According to DFT (LDA), zinc blende boron phosphide (F-43m, #216) has a volume of 11.3 A^3/atom. As measured, it has a volume of 11.68 Å³/atom (diffraction). At the DFT (LDA) level, GaAlSb2 (Cm) shows a volume of 28.3 A^3/atom. According to PET-MAD-S 1.6 (machine-learned potential), KAg3Se2 (C2/m, #12) (biaxially strained by +0.8% in the (010) plane) has a volume of 24.5 A^3/atom. Experimentally, unstrained KAg3Se2 (C2/m) has a volume of 23.98 Å³/atom (diffraction). According to PBEsol+D3(BJ), ordered CdS0.5Te0.5 (P63mc, #186) has a volume of 28.4 A^3/atom. According to DFT (PBE), LaScAl2O6 (P4/mmm, #123) has a volume of 10.4 A^3/atom. According to DFT (PBE), Mn2SbPb (P-6m2) (-1% biaxial strain in the (0001) plane) has a volume of 21.1 A^3/atom. At the PET-MAD-S 1.6+D3(BJ) (machine-learned potential) level, WSeTe (P-6m2) shows a volume of 23.0 A^3/atom. According to r2SCAN+D3(BJ), ordered Ba0.5Ca0.5O (P-6m2, #187) has a volume of 17.0 A^3/atom. According to DFT (r2SCAN), wurtzite gallium phosphide (uniaxial [0001] strain of -1.6%) has a volume of 20.3 A^3/atom. When unstrained GaP (F-43m) is measured, the volume is 20.24 Å³/atom (diffraction). At the rSCAN level, rock salt germanium carbide shows a volume of 10.1 A^3/atom. According to DFT (PBE), NiZn2Te3 (Imm2) has a volume of 27.4 A^3/atom. At the PET-OMat-S (machine-learned potential) level, ordered Sr0.5Ca0.5TiO3 (P4/mmm, #123) shows a volume of 12.0 A^3/atom. According to BLYP, rock-salt NbC (Fm-3m) has a volume of 11.7 A^3/atom. In the lab, it shows a volume of 11.16 Å³/atom (diffraction). According to DFT (PBE), hydrophilite (calcium chloride) (biaxially strained by -1.2% in the (010) plane) (remark: doubtful: the cell may not be fully relaxed) has a volume of 28.9 A^3/atom. Experimentally, unstrained CaCl2 (Pnnm) has a volume of 28.09 Å³/atom (diffraction). At the DFT (PBEsol) level, ZrRuGe2Si2 (C2) (-2% uniaxial strain along [010]) shows a volume of 15.0 A^3/atom. According to MEAM (force field), Mn (Fmmm) (remark: doubtful) has a volume of 12.5 A^3/atom. Experimentally, Mn (I-43m) has a volume of 12.20 Å³/atom (diffraction). According to DFT (r2SCAN), Pt6GeSi2 (P-6, #174) has a volume of 14.9 A^3/atom. According to PET-OMat-S (machine-learned potential), Ta2MoHg (Fm-3m, #225) (pressurized to 8 GPa) has a volume of 17.4 A^3/atom. According to SevenNet-0 (machine-learned potential), Cs2RbTaO8 (I-42m, #121) (biaxially strained by +2% in the (001) plane) has a volume of 19.7 A^3/atom. At the AM05 level, L12 InPt3 (Pm-3m) shows a volume of 15.8 A^3/atom. Experiment gives it a volume of 15.86 Å³/atom (diffraction). According to DFT (r2SCAN), SnPbTe2 (P4/nmm) has a volume of 33.5 A^3/atom. At the DFT (PBEsol) level, TaNb2W3 (P1, #1) shows a volume of 16.5 A^3/atom. At the DFT (LDA) level, B6N5As (P-62m, #189) shows a volume of 10.0 A^3/atom. At the DFT (PBE) level, tetragonal hafnium oxide (pressurized to 7.5 GPa) shows a volume of 10.8 A^3/atom. Experimentally, HfO2 (P21/c) at ambient pressure has a volume of 11.53 Å³/atom (diffraction).